First-principles data

Crystal	Symmetry	System	Theory	Remark	Result	experimental value
Ga3Al4As7	I-4m2	-	DFT-HSE06	-	calculated widest band gap in the vicinity of the Fermi level 2.027 eV; calculated highest occupied to lowest unoccupied eigenvalue gap 2.027 eV	-
orthorhombic Sr₃Al₂SnGe	Imm2	-	DFT-PBEsol	-	volume 29.2 Å3/atom	-
tetragonal LaYAuZn (110)	P4mm	d_slab = 7.7 Å	vdW-DF-C09	doubtful: it includes the strain energy of another functional's geometry	surface energy γ 1.37 J/m^2	-
tetragonal BaGa₄	I4/mmm	lanthanum replacing barium (La_Ba), substituted fraction x = 1/5	r2SCAN-L	doubtful: it includes the strain energy of another functional's geometry	substitution energy E_sub -0.15 eV	-
triclinic MgPb₅S₂Se₄	P-1	neutral lead monovacancy (V_Pb) (next to 6 Se), 36-site supercell, all Δμ = 0 relative to the elemental phases	DFT-HSE06	doubtful: it includes the strain energy of another functional's geometry	ΔE_f 2.32 eV	-
monoclinic cobalt phosphosulfide (010)	P2₁/c	d_slab = 5.3 Å	DFT-PBEsol	-	surface energy γ 1.62 J/m^2	-
Sc5CCl8	C2/m	S substituting for Cl (site 2 of 4), 1 in 16	mBEEF	doubtful: it includes the strain energy of another functional's geometry	substitution energy E_sub 0.29 eV	-
perovskite barium stannate	-	cobalt replacing tin (Co_Sn), substituted fraction x = 1/8	r2SCAN+rVV10	-	substitution energy E_sub 3.73 eV	-
Al4GaNP4	Imm2	-	DFT-PBEsol	-	calculated band-gap energy 0.45 eV	-
CsHgBrI2	P21/m	-	DFT-r2SCAN	-	ΔH_f -1.16 eV atom⁻¹	-
rhombohedral CdAt₂	R-3m	isolated sheet, 1 monolayer	r2SCAN+D3(BJ)	-	cleavage energy E_cl 0.21 J/m^2	-
monoclinic BiGaSe₃ (010)	P2₁/m	d_slab = 15.6 Å	DFT-r2SCAN	doubtful: the cells may differ in a second way, such as a distortion that only some of them made, so their differences needn't come from the stated change	calculated band-gap energy 1.19 eV	-
IrGa₂O₆	-	(010)-oriented film, ca. 10 Å thick, in the ordered crystal's own setting, outermost O sites occupied by Se	DFT-HSE06	-	calculated band-gap energy 0.00 eV	-
rhombohedral Ag₂Cu₂In	R-3m	-	DFT-r2SCAN	-	volume 16.5 Å3/atom	-
trigonal YInSn (11-20)	P3m1	d_slab = 6.9 Å	vdW-DF-cx	-	near-Fermi-level density of states (DOS, window half-width ≈ 0.2 eV) 0.713 states/eV per atom	-
triclinic Al₂SnSi₃O₁₁	P1	-	r2SCAN+D3(BJ)	-	conduction-band effective mass 0.71 m₀	-
monoclinic Cd₄S₃Se	Cm	-	DFT-r2SCAN	-	threshold energy for strong absorption (10 per micrometer) 2.994 eV; optical reflectance for 589 nm light 19.36 %; index of refraction at 589 nm 2.549; k at 589 nm 0.224; index of refraction at 193 nm 2.119; k at 193 nm 1.774	CdSe0.25S0.75 (alloy, P63mc): refractive index 2.32 (film, transmission)
HfNbCN	P3m1	(11-20) surface, 6.2 Å film	DFT (LDA)	doubtful: it includes the strain energy of another functional's geometry	surface energy γ 3.46 J/m^2	-
orthorhombic Ba₃MgGe₂ (010)	Ibam	d_slab = 15.3 Å	HSE12+SOC	-	calculated direct band gap 0.677 eV	-
orthorhombic ErPdGa	Pnma	-	DFT-PBEsol	-	cell parameter a 6.849 angstrom; b-axis length 4.394 angstrom; c 7.561 angstrom; mass density 10.03 g/cm³; average nearest-neighbor distance 2.670 angstrom; minimum distance between any two atoms 2.572 angstrom	-
CuAl2AsSe2	I-4m2	Bi substituting for Se, 1 in 10	DD-r2SCANH	doubtful	calculated widest band gap in the vicinity of the Fermi level 1.014 eV	-
orthorhombic Pb₂Sb₂O₄ICl	Amm2	-	AM05	-	volume 20.7 Å3/atom	-
hexagonal WAl₅	P6₃22	rhenium replacing tungsten (Re_W), doped with 25% rhenium	v2-sregTM	-	near-Fermi-level density of states (DOS, window half-width ≈ 0.4 eV) 0.205 states/eV per atom	-
rock-salt ZrC	Fm-3m	Ce substituting for Zr, 1 in 16	r2SCAN+SOC	-	substitution energy E_sub 2.35 eV	-
Na3Mn2SbO6	C2/m	neutral Sb vacancy, 48-atom cell, from the pure elements	DFT-HSE06	doubtful: two programs disagree under PBEsol	ΔE_f 4.33 eV	-
orthorhombic Mg₃WN₃ (001)	Cmcm	d_slab = 11.1 Å	DFT-HSE06	-	E_vac − E_F 3.17 eV	-
tetragonal lithium hexafluoroplatinate(IV)	P4₂/mnm	(100) slab, d_slab = 4.6 Å	DFT-PBEsol	-	average nearest-neighbor distance 1.867 angstrom; extent of the slab's atomic coordinates along the surface normal 4.269 angstrom; minimum distance between any two atoms 1.749 angstrom	-
monoclinic HfMoSb₄ (010)	Cm	d_slab = 9.0 Å	DFT-HSE06	-	E_vac − E_F 4.35 eV	-
rhombohedral RbNa₂Au₃Bi₂	R-3m	barium replacing rubidium (Ba_Rb), substituted fraction x = 1/4	vdW-DF	doubtful: it includes the strain energy of another functional's geometry	substitution energy E_sub -0.63 eV	-
hexagonal Pd₂Bi (10-10)	P-62m	d_slab = 20.0 Å	BEEF-vdW	-	E_vac − E_F 4.57 eV	-
tetragonal TiCo₅Al₄	P4/mmm	neutral titanium-on-aluminum antisite defect (Ti_Al) (next to 5 Al, 8 Co and 1 Ti), calculated in a cell of 40 atoms	DFT-PBEsol	doubtful: the cells may be in different spin or electronic states, so their differences needn't come from the stated change	spin polarization around the Fermi energy 7.86 %; net spin magnetisation per cell 2.197 μB	-
Pt₇Ni₂	-	(11-20)-oriented film, ~7 Å thick ({211} of the parent cubic lattice), outermost Pt replaced by Pd	DFT-r2SCAN	-	net spin moment 0.47 μB/atom	-